DFT results

When Ti4Ta4SeS3 (space group #107) is calculated with r2SCAN+D3(BJ), the density of states within about 0.4 eV of the Fermi level is 0.508 states/eV per atom, the highest zone-centre vibration of the computed cell is 363.4 cm⁻¹ and the energy of mixing from TiTaSe and TiTaS in the P4/nmm structure is 3.761 meV/atom. We ran r²SCAN on LuScAl2O6 (space group R3) and found that its formation energy is -3.5 eV per atom. When GaAlAs2 (space group #31) is calculated with r²SCAN, the lowest optical phonon at the zone centre (negative if imaginary) is 66.32 cm⁻¹, the mean lattice thermal conductivity at 300 K is 37.37 W/(m K) and the mean lattice thermal conductivity at 300 K with a single isotope of each element is 37.98 W/(m K). In the lab, Al0.5Ga0.5As (alloy, F-43m) shows a thermal conductivity of 11 W/(m K) (alloy). We ran vdW-DF2 on Sc4AsSe3 (space group Cmmm) and found that its formation energy is -1.5 eV per atom. When B2 ScRu is calculated with LDA, the volume is 15 Å³ per atom. Experimentally, it has a volume of 16.43 Å³/atom (diffraction). When TiMo3 (space group #123) is calculated with r²SCAN (remark: without LO-TO splitting), the highest zone-center phonon frequency is 308 cm⁻¹. When TaWMoAs3 (space group #146) (on the lattice of TaWMoP3) is calculated with LAK, the density of states within about 0.2 eV of the Fermi level is 0.485 states/eV per atom. When Pb2Ge3C (space group #44) (on the lattice of Sn2Ge3C) is calculated with AM05 (remark: doubtful), the density of states within about 0.2 eV of the Fermi level is 0.197 states/eV per atom. When CaTe (calcium telluride) (space group #194) is calculated with r²SCAN, the lowest optical phonon at the zone centre (negative if imaginary) is 84.78 cm⁻¹. We ran PET-MAD-S 1.6 (machine-learned potential) on Ca2NH (space group P-3m1) and found that its formation energy is -0.9 eV per atom. When RbH (rubidium hydride) (space group #194) is calculated with HSE06+BSE, the binding energy of the lowest direct exciton is 0.795 eV, the energy of the lowest bright exciton is 2.978 eV and the refractive index at 589 nm with excitons is 2.036. We ran PET-OMat-S (machine-learned potential) on BaCuAl3 (space group I4mm) (remark: without LO-TO splitting) and found that its highest zone-center phonon frequency is 262 cm⁻¹. We ran LDA on Rb2NaP (space group P63/mmc) (remark: doubtful) and found that its hole mass (harmonic mean over directions) is 1.047 m_e. When trigonal Se (space group P3121) is calculated with r2SCAN+D3(BJ), the lowest optical phonon at the zone centre (negative if imaginary) is 107.1 cm⁻¹, the mean lattice thermal conductivity at 300 K is 2.092 W/(m K), the lattice thermal conductivity across the c axis at 300 K is 0.809 W/(m K), the lattice thermal conductivity along the c axis at 300 K is 4.657 W/(m K) and the mean lattice thermal conductivity at 300 K with a single isotope of each element is 2.131 W/(m K). When it is measured, the thermal conductivity is 0.02 W/(cm K) (hexagonal, 300 K), the thermal conductivity is 1.31 W/(m K) (gray (trigonal), in the basal plane, 298 K) and the thermal conductivity is 4.52 W/(m K) (gray, along c, 300 K). When CaLaAsTe (space group #160) (on the lattice of CaLaAsSe) is calculated with r2SCAN+D3(BJ), the static dielectric constant is 16. When K2FeGeTe4 (space group I-42m) (+1% uniaxial strain along [001]) is calculated with WC, the net magnetic moment is 0.5 μB per atom. We ran LDA on Pt3Au (space group #65) and found that its volume is 15 Å³ per atom. When BaCu2AlS4 (space group #121) is calculated with HSE12+SOC, the computed band gap is 0.0 eV. We ran HLE17 on NiPt (space group #166) and found that its density of states within about 0.2 eV of the Fermi level is 0.801 states/eV per atom, its mean Fermi velocity is 4.536 10⁵ m/s, its spin polarisation near the Fermi level is -60.91 % and its largest spin moment on one atom is 0.837 μB. As measured, Ni0.5Pt0.5 (alloy, Fm-3m) has an ordered moment of 0.28 μB (for Ni, magnetic diffuse neutron scattering). When Mg2ZnCdTe4 (space group Pm) (+1.2% biaxial strain in the (001) plane) is calculated with r²SCAN, the energy relative to the unstrained cell is 1.925 meV/atom and the mean in-plane stress, positive in tension is 0.777 GPa. We ran WC on KTaO3 (space group Pm-3m) (+1.5% biaxial strain in the (110) plane) and found that its energy relative to the unstrained cell is 7.067 meV/atom and its mean in-plane stress, positive in tension is 5.867 GPa. We ran PBEsol+DMFT on Zr2NbVN4 (space group Pmm2) and found that its largest lasting moment of a d shell in the paramagnet is 0.700 μB, its largest instantaneous moment of a d shell is 1.838 μB and its mass enhancement of the quasiparticles is 1.471. We ran PBEsol on MnFe2Ni (space group #139) (+2% biaxial strain in the (001) plane) (remark: doubtful) and found that its net magnetic moment is 0.5 μB per atom. When Hf3GeC (space group #63) (on the lattice of Hf3SiC) is calculated with r²SCAN (remark: without LO-TO splitting), the highest zone-center phonon frequency is 641 cm⁻¹.